Simulation summary

Within DFT (PBEsol), Ta2PtAl5 (P4/mmm) is found to have a lowest optical phonon at the zone centre (negative if imaginary) of 66.86 cm⁻¹.

Within PBE+D3(BJ), zinc-blende boron nitride (remark: without LO-TO splitting) is found to have a highest zone-center phonon frequency of 1047 cm⁻¹. In experiments on it, the highest zone-centre phonon is 1056 cm⁻¹ (zinc blende (cubic), Raman scattering).

Within DFT (LDA), rock-salt zirconium(III) nitride (remark: without LO-TO splitting) is found to have a highest zone-center phonon frequency of 513 cm⁻¹.

NaTlO2 (sodium thallium oxide) (R-3m) was studied in DFT (r2SCAN), where its lattice constant a equals 3.369 Å, its lattice constant c equals 16.39 Å, its density equals 8.021 g/cm³ and its mean distance to the nearest neighbour equals 2.343 Å. Experiment gives NaTlO2 (R-3m) a = 3.35, c = 16.52 Å (α-NaFeO2 type).

Within DFT (PBEsol), ZB indium monophosphide is found to have a calculated smallest direct gap of 0.566 eV. Experimentally, it has a band gap of 1.35 eV (cubic (-43m)).

Within hybrid DFT (HSE06), sphalerite-type cadmium(II) telluride is found to have a calculated band gap of 1.54 eV. When CdTe (F-43m) is measured, the band gap is 1.45 eV (298 K).

Within PET-OMAD-S (machine-learned potential), NiBiSe (nickel bismuth selenide) (P2_13) (remark: without LO-TO splitting) is found to have a highest zone-center phonon frequency of 202 cm⁻¹.

AlBP2 (P3m1) was studied in DFT (PBEsol), where its lattice constant a equals 3.486 Å, its lattice constant c equals 5.989 Å, its density equals 2.628 g/cm³, its mean distance to the nearest neighbour equals 2.079 Å, its shortest distance from B to its first shell of neighbours equals 1.977 Å and its longest distance from B to its first shell of neighbours equals 2.103 Å.

periclase (magnesium monoxide) (+3.38% shear strain between [001] and [110]) was studied in DFT (PBEsol), where its shear modulus (Hill average) equals 124.6 GPa, its Young's modulus (Hill average) equals 295.8 GPa, its energy relative to the unstrained cell equals 4.810 meV/atom, its shear stress equals 4.874 GPa and its Poisson's ratio (Hill average) equals 0.187. Experiment gives unstrained MgO (Fm-3m) a Young's modulus of 310 GPa (ceramic, typical value). Experiment gives unstrained MgO (cubic, Fm-3m) a shear modulus of 128 GPa (polycrystal, 293 K). Experiment gives unstrained MgO (rock salt, Fm-3m) a Poisson's ratio of 0.18 (293 K).

Within DFT (PBEsol), CaPb3S4 (calcium lead sulfide) (Pm-3m) is found to have a shear modulus (Hill average) of 32.97 GPa, a Young's modulus (Hill average) of 83.75 GPa, a highest zone-centre vibration of the computed cell of 174.9 cm⁻¹, an energy of mixing from CaS and PbS in the Fm-3m structure of 9.393 meV/atom, a Poisson's ratio (Hill average) of 0.270 and a longitudinal speed of sound in a polycrystal of 3.995 km/s.

Within DFT (PBEsol), AuGa2 (Fm-3m) (+1.5% uniaxial strain along [001]) is found to have a resistivity times mean free path, ρλ (in the basal plane) of 10.50 10⁻¹⁶ Ω m², a resistivity times mean free path, ρλ (along c) of 9.651 10⁻¹⁶ Ω m², an energy relative to the unstrained cell of 0.586 meV/atom and a uniaxial stress, positive in tension of 0.732 GPa.

Within GLLB-SC, cubic barium difluoride (Fm-3m) (at 4 GPa) is found to have a calculated band gap of 12.72 eV. As measured, BaF2 (Fm-3m) at ambient pressure has a band gap of 10.5 eV.

the Ru-Os-Al compound Ru3OsAl8 (Immm) was studied in PET-OMAD-S (machine-learned potential), where its formation energy equals -0.62 eV per atom.

Within PET-MAD-S 1.6 (machine-learned potential), ordered MoSb0.5P0.5 (P-6m2) (remark: without LO-TO splitting) is found to have a highest zone-center phonon frequency of 381 cm⁻¹.

ordered Hf0.25Ti0.75N (Cmmm) was studied in DFT (r2SCAN), where its density of states within about 0.2 eV of the Fermi level equals 0.424 states/eV per atom.

Within DFT (PBE), hcp titanium (at 15 GPa) (remark: without LO-TO splitting) is found to have a highest zone-center phonon frequency of 251 cm⁻¹.

ordered CaSe0.25S0.75 (Pm-3m) was studied in HSE06@PBE, where its calculated band gap equals 3.37 eV.

zinc-blende aluminium arsenide was studied in PBE+rVV10L, where its volume equals 23.3 Å³ per atom. Experimentally, it has a volume of 22.67 Å³/atom (diffraction).

Within DFT (PBEsol), CaHgZnTe3 (P3m1) is found to have a density of 5.508 g/cm³, a mean distance to the nearest neighbour of 2.762 Å, a lattice constant a of 4.529 Å, a lattice constant c of 11.69 Å and a mean distance from the Ca site to its 4 nearest neighbours of 2.989 Å.

Within DFT (LDA), ordered Cd0.5Zn0.5S (P-4m2) is found to have a hole mass (harmonic mean over directions) of 0.296 m_e.

the Ir-Rh-Al compound IrRhAl2 (P4/mmm) was studied in DFT (PBEsol), where its transverse speed of sound in a polycrystal equals 3.077 km/s and its elastic Debye temperature equals 432.6 K.

Na2HgO2 (sodium mercury oxide) (I4/mmm) (at 7.5 GPa) was studied in DFT (PBEsol), where its lattice constant a equals 3.228 Å, its lattice constant c equals 13.09 Å, its density equals 6.782 g/cm³, its mean distance to the nearest neighbour equals 2.087 Å and its change in volume equals -11.59 %. As measured, Na2HgO2 (I4/mmm) at ambient pressure has a = 3.42, c = 13.32 Å (diffraction).

Within DFT (LDA), NaLi2As (Fm-3m) is found to have a lowest optical phonon at the zone centre (negative if imaginary) of 159.6 cm⁻¹.

Within DFT (PBEsol), lithium zirconium nitride (P-3m1) (+1.6% biaxial strain in the (0001) plane) is found to have a lattice constant a of 3.311 Å, a lattice constant c of 5.371 Å, a density of 4.335 g/cm³, a mean distance to the nearest neighbour of 2.131 Å, a shortest distance from N to its first shell of neighbours of 2.100 Å and a longest distance from N to its first shell of neighbours of 2.251 Å. As measured, unstrained Li2ZrN2 (P-3m1) has a = 3.282, c = 5.46 Å.

zinc-blende GaP (F-43m) (-1% biaxial strain in the (111) plane) was studied in GW (G0W0@PBEsol), where its calculated smallest direct gap equals 2.826 eV. When unstrained GaP (F-43m) is measured, the smallest direct gap is 2.78 eV (298 K, at zone centre).

beta-carborundum (at 15 GPa) was studied in DFT (PBEsol) (remark: without LO-TO splitting), where its highest zone-center phonon frequency equals 844 cm⁻¹. When SiC (3C (zinc blende), F-43m) at ambient pressure is measured, the highest zone-centre phonon is 797.5 cm⁻¹ (292 K, FTIR reflectance).

Within DFT (r2SCAN), CdSnS2 (cadmium tin sulfide) (P-4m2) is found to have a density of 4.156 g/cm³, a mean distance to the nearest neighbour of 2.625 Å, a lattice constant a of 4.294 Å, a lattice constant c of 6.399 Å and a mean distance from the Sn site to its 4 nearest neighbours of 2.794 Å.

GaAl2N3 (gallium aluminum nitride) (I-4m2) was studied in HSE06@PBE, where its calculated band gap equals 4.56 eV. Experiment gives GaAl2N3 (alloy, P63mc) a band gap of 4.87 eV (film, optical transmittance and reflectance).

Within DFT (LDA), sylvite (muriate of potash) (at 8 GPa) (remark: without LO-TO splitting) is found to have a highest zone-center phonon frequency of 243 cm⁻¹. Measurements on KCl (Fm-3m) at ambient pressure find a highest zone-centre phonon of 145.4 cm⁻¹.

the Ag-Cu-Sn compound AgCuSn (R3m) was studied in PET-MAD-S 1.6 (machine-learned potential) (remark: without LO-TO splitting), where its highest zone-center phonon frequency equals 187 cm⁻¹.

Within Tersoff (force field), wurtzite zinc monoxide (P6_3mc) (at 12 GPa) is found to have a volume of 11.0 Å³ per atom. As measured, ZnO (P63mc) at ambient pressure has a volume of 11.90 Å³/atom (298 K, diffraction).

wurtzite SiGe (P63mc) (-2.4% biaxial strain in the (0001) plane, other dimensions held) was studied in DFT (PBEsol), where its energy relative to the unstrained cell equals 17.62 meV/atom and its mean in-plane stress, positive in tension equals -5.725 GPa.